First-principles data

Compound; Space group; System; Theory; Cell volume per atom [Å³ per atom]; experiment
Al3Ga2P3Se3; #25; -; PBEsol; 22.2; -
Ta5Pd2; I4/mmm; +2.4% biaxial strain in the (001) plane; HSE06; 17.4; -
cinnabar-type HgSe; -; +3% (11-20) biaxial strain; LDA; 25.0; unstrained HgSe (F-43m): volume 28.07 Å³/atom (diffraction)
Pt8Sn; #139; -; r2SCAN+rVV10; 15.5; -